Computed values

ordered Ge0.25Si0.75O2 (C2), -1% uniaxial strain along [001] / rigid-ion Morse (force field) / average volume per atom 14.3 Å^3/atom
ordered Ge0.25Si0.75 (Pmn21), +1.5% biaxial strain in the (001) plane / DFT-LDA / calculated E_g 0.17 eV
ordered Ge0.5Si1.5C3 (Cm) / rSCAN / density of states within about 0.2 eV of the Fermi energy 0.153 states/eV per atom
Ca1 Ni2 Si1 (P63/mmc) / DFT (PBEsol) / cell parameter a 3.949 angstrom / c 9.750 angstrom / theoretical density 4.681 g/cm^3 / average nearest-neighbour interatomic distance 2.443 angstrom [experiment: a = 4.004, c = 9.886 Å (diffraction)]
ordered Si0.5Ge0.5 (P21/m) / GFN1-xTB (tight binding) / lowest zone-centre optic mode frequency (negative when imaginary) 69.01 cm⁻¹
Cu3 Ni1 Ru1 (I4mm), -1.6% biaxial strain in the (110) plane / LAK / density of states within about 0.2 eV of the Fermi energy 0.921 states/eV per atom
As1 Cr1 Ni1 (P-62m), -3.6% biaxial strain in the (0001) plane / DFT (PBE) / calculated E_g 0.00 eV
Cs3LuBr6 (Fm-3m) / DFT (PBEsol) (remark: doubtful) / hole effective mass m_h* harmonically averaged over directions 2.457 m₀